Benchmark for MnC6H2O4N2·2H2O (P-1)

### Volume
| source | value | notes |
|---|---|---|
| r²SCAN+rVV10 | 9.37 Å³/atom | calculated |
| r²SCAN | 10.09 Å³/atom | calculated |
| expt. | 10.04 Å³/atom | 293 K, diffraction |